crystal	symmetry	case	observed	method	remark	result
C2N2O6S2	C2/c, monoclinic	-	-	HSE06+D3(BJ)	-	atomic volume 13.1 Å³ per atom
rocksalt hafnium nitride	Fm-3m, cubic	-	a = 4.51 Å (NaCl type, powder, 302 K, X-ray diffraction), density = 13.94 g/cm³ (fcc)	r²SCAN	-	a 4.525 Å; calculated density 13.80 g cm⁻³; mean nearest-neighbour (NN) spacing 2.263 Å; d_min(Hf–first shell) 2.263 Å; longest Hf–neighbour distance in the first coordination sphere 2.263 Å
Sn2Re2S3Te5	P3m1, trigonal	-	-	rVV10	-	formation energy 0.02 eV/atom
Ta3B4	Immm, orthorhombic	-	volume = 10.30 Å³/atom (diffraction)	SevenNet-0 (machine-learned potential)	-	atomic volume 10.5 Å³ per atom
Zr6MoWN12	Cm, monoclinic	ε = +1.5% along [010], all other strain components zero	-	PBEsol	-	electron effective mass 0.90 m_e
Sb (antimony)	Im-3m, cubic	at p = 4 GPa	Sb (R-3m) at ambient pressure: volume = 29.96 Å³/atom (4 K, diffraction)	PBEsol+SOC	-	atomic volume 24.7 Å³ per atom
GaAl2P3	Cc, monoclinic	ε_[100] = -2%, uniaxial	-	GFN1-xTB (tight binding)	-	atomic volume 21.5 Å³ per atom
C16H10ZnN4S4	C2, monoclinic	under biaxial strain of +2% in the (010) plane, other dimensions fixed	-	rVV10	-	calculated Eg (direct) 2.707 eV
TeSe	P6_3/mmc, hexagonal	-	-	r²SCAN	-	density of states within about 0.2 eV of the Fermi energy 0.561 states/eV per atom; mean Fermi speed 6.855 10⁵ m/s; ΔE (vs. P1 phase) 280.0 meV atom⁻¹
Lu2Bi4O9	C2, monoclinic	lattice fixed to that of La2Bi4O9	-	PBEsol	doubtful	hole effective mass (harmonic mean over directions) 2.942 m_e
Ti2Rh2Co2ZnAl	P-4m2, tetragonal	-	-	r²SCAN	-	calculated density 8.178 g cm⁻³; mean nearest-neighbour (NN) spacing 2.558 Å; a 4.186 Å; unit-cell parameter c 5.929 Å; mean bond length between the Rh site and its 8 nearest neighbours 2.565 Å
NaMnO2	P2/c	+0.75% uniaxial strain along [001]	unstrained NaMnO2 (β, Pmmn): density = 4.2 g/cm³	PBEsol	-	a 2.833 Å; lattice parameter b 6.285 Å; unit-cell parameter c 5.581 Å; calculated density 4.274 g cm⁻³; mean nearest-neighbour (NN) spacing 2.012 Å; d_min(Mn–first shell) 1.904 Å
NTe	P-6m2, hexagonal	-	-	HSE06	-	density of states within about 0.4 eV of the Fermi energy 0.410 states/eV per atom
BaCuGa2	Cmcm	-	-	r²SCAN	-	formation energy -0.41 eV/atom
Hf8GaN4	I4/m, tetragonal	-	-	r²SCAN	-	calculated VBM–CBM gap 0.00 eV
Hg3ZnSTe3	R3m, rhombohedral	-	-	Stillinger-Weber (force field)	-	atomic volume 30.0 Å³ per atom
Zn2InBi2	I4/mmm, tetragonal	lattice fixed to that of Zn2InSb2	-	r2SCAN+SOC	-	calculated VBM–CBM gap 0.00 eV
Tl2TeO4	I4/mmm, tetragonal	-	-	SevenNet-0 (machine-learned potential)	doubtful: it relaxed to a cell whose proportions differ from the given one's by over 8%	single-crystal elastic constant C44 4.66 GPa; ν_VRH 0.212
NbNi2	Immm, orthorhombic	-	-	BLYP	doubtful: it includes the strain energy of another functional's geometry	formation energy -0.20 eV/atom
CsRb3Gd4S8	R-3m	-	-	r²SCAN	-	bulk modulus K 44 GPa
HfTi2Se6	C2/m, monoclinic	-	-	rev-vdW-DF2	-	atomic volume 23.4 Å³ per atom
Ti5In3	P6_3/mcm, hexagonal	-	-	SOGGA	-	atomic volume 18.5 Å³ per atom
B2 CoGa	-	biaxial ε∥ = +1.5%, (111) plane	unstrained CoGa (Pm-3m): volume = 11.98 Å³/atom (diffraction)	AM05	-	atomic volume 11.7 Å³ per atom
graphite (carbon)	P6_3/mmc, hexagonal	ε_[1-100] = +1.5%, uniaxial	unstrained C (graphite, P63/mmc): a = 2.46, c = 6.74 Å; unstrained C (lonsdaleite, P63/mmc): density = 3.51 g/cm³	r2SCAN+rVV10	-	a 2.484 Å; unit-cell parameter c 6.660 Å; calculated density 2.262 g cm⁻³; mean nearest-neighbour (NN) spacing 1.423 Å; d_min(C–first shell) 1.423 Å; longest C–neighbour distance in the first coordination sphere 1.437 Å
C3H8ClNO4	P2_1/c, monoclinic	at p = 3 GPa	-	HSE06+D3	-	calculated VBM–CBM gap 8.41 eV
Ta5W4	I4/mmm	-	-	LDA	doubtful: it includes the strain energy of another functional's geometry	formation energy -0.07 eV/atom
RuIr8	I4/mmm	+3% uniaxial strain along [100]	-	vdW-DF2	-	density of states within about 0.2 eV of the Fermi energy 0.903 states/eV per atom
PtCu3Al6	P3m1, trigonal	-	-	SevenNet-0 (machine-learned potential)	without LO-TO splitting	ω_max(Γ) 341 1/cm
Hf3Cr2C2N3	I4mm, tetragonal	-	-	MS1	doubtful: it includes the strain energy of another functional's geometry	formation energy -0.98 eV/atom
Sc7Ni2Te2	Imm2, orthorhombic	ε_[100] = -1.5%, uniaxial	-	PBEsol	-	density of states within about 0.4 eV of the Fermi energy 0.925 states/eV per atom; E_strained − E_unstrained 1.483 meV atom⁻¹; uniaxial stress (+ tensile, − compressive) -1.542 GPa
C3H6N8	P-1, triclinic	at p = 1.5 GPa	-	HSEsol	-	calculated VBM–CBM gap 5.18 eV
Mg2Cu2PAs	P-6m2	-	-	PBEsol	-	formation energy -0.35 eV/atom